First-principles data

According to rev-vdW-DF2, Sc2Ge2Te5 (P-3m1) has a V/N of 28.5 A^3/atom.
According to DFT (PBEsol), SnC (P63mc) has a V/N of 16.1 A^3/atom.
At the DFT (PBE) level, SrYGaO4 (I4mm) shows a V/N of 12.9 A^3/atom.
At the LAK level, Sr2CuWO6 (I4/m) shows a V/N of 12.8 A^3/atom. In experiments on Sr2CuWO6 (I4/m), the volume is 12.32 Å³/atom (diffraction).
According to PET-OMAD-S (machine-learned potential), YGaSn (P-62m) has a V/N of 22.7 A^3/atom.
At the r2SCAN meta-GGA level, ordered Si0.5Ge0.25Sn0.25 (P3m1) (-1.5% biaxial strain parallel to (0001)) shows a V/N of 23.7 A^3/atom.
At the PET-OMat-S+D3(BJ) (machine-learned potential) level, In4Ga2P3As3 (Cm) (-3% biaxial strain parallel to (001)) shows a V/N of 24.1 A^3/atom.
According to DFT (PBEsol), CoFe (R-3m) has a V/N of 10.8 A^3/atom. Experiment gives CoFe (Pm-3m) a volume of 11.66 Å³/atom (diffraction).